Calculated properties

| Crystal | Space group | System | Functional | Remark | Result | measured |
|---|---|---|---|---|---|---|
| ScGe2SbTe5 | P3m1 | - | rev-vdW-DF2 | - | computed band gap Eg 0.41 eV | - |
| SiCO4 | Cc | - | RPBE | - | computed band gap Eg 6.64 eV | - |
| Cu2AgCo2 | C2/m | -1% [001] uniaxial strain | EAM (force field) | - | strain energy 0.174 meV/atom; uniaxial stress σ (positive in tension) -0.422 GPa | - |
| anatase-type SnO2 | - | pressure: 9 GPa | GW (G0W0@PBE) | - | computed direct band gap 4.321 eV | SnO2 (rutile, P42/mnm) at ambient pressure: band gap = 3.6 eV (direct, low temperature) |
| AlTlRb6O6 | Cm | - | SevenNet-l3i5 (machine-learned potential) | - | mean atomic volume 22.2 Å3/atom | - |
| Cu2AsCl | P3m1 | -1% biaxial strain in the (0001) plane | DFT (PBEsol) | - | lattice strain Δd/d0 of the (0001) planes 0.775 % | - |
| Ti3C2Si | P6_3/mmc | +1% [1-100] uniaxial strain | DFT (PBEsol) | - | mean atomic volume 11.8 Å3/atom | unstrained Ti3C2Si (P63/mmc): volume = 11.89 Å³/atom (diffraction) |
| LiV2O4 | Fd-3m | started as Fd-3m | DFT (PBE) | - | crystal density 4.062 g/cm^3; average nearest-neighbor distance 1.951 Å; a-axis lattice constant 8.268 Å; minimum pair distance r_min around V sites 1.986 Å | a = 8.241 Å (normal spinel, powder x-ray diffraction) |
| cubic spinel Cr2CuO4 | - | - | DFT-LDA | doubtful | DOS within ~0.4 eV of EF 0.529 states/eV per atom; spin polarization near the Fermi level 97.57 % | - |
| GeSi7 | P-43m | under biaxial strain of -2.25% in the (001) plane | Tersoff (force field) | - | strain energy 9.704 meV/atom; mean in-plane normal stress in the tension-positive convention -3.384 GPa | - |
| Mg2CdFeO4 | P4/mmm | at 7.5 GPa | SevenNet-l3i5 (machine-learned potential) | - | mean atomic volume 11.5 Å3/atom | - |
| Mo2CrN3 | R-3 | - | r2SCAN meta-GGA | doubtful | magnetization M 0.27 μB/atom | - |
| MoTaS2Te2 | P-6m2 | +1.6% [0001] uniaxial strain | DFT (PBEsol) | - | DOS within ~0.2 eV of EF 0.688 states/eV per atom | - |
| Pb2InTaO6 | Pmm2 | - | rev-vdW-DF2 | - | crystal density 9.239 g/cm^3; average nearest-neighbor distance 2.064 Å; a-axis lattice constant 4.025 Å; b-axis lattice constant 8.204 Å; c 4.388 Å; average nearest-neighbor distance at the 5-coordinate Ta site 1.970 Å | - |
| SnGeC | Imm2 | - | DFT (PBEsol) | - | DOS within ~0.2 eV of EF 0.318 states/eV per atom | - |
| PbTe | P63/mmc | - | DFT (PBE) | - | computed band gap Eg 1.04 eV | PbTe (face-centred cubic): band gap = 0.29 eV |